First-principles data

Q: What does DFT-PBEsol give for CaFe2B2 (calcium iron boride) (I4/mmm)?
A: The net magnetic moment is 0.00 μB/atom.

Q: What does evGW0@r²SCAN give for B-tantalum pentoxide?
A: The calculated smallest direct gap is 5.194 eV.
As measured, Ta2O5 (Amm2) has a band gap of 4.0 eV (powder, diffuse reflectance).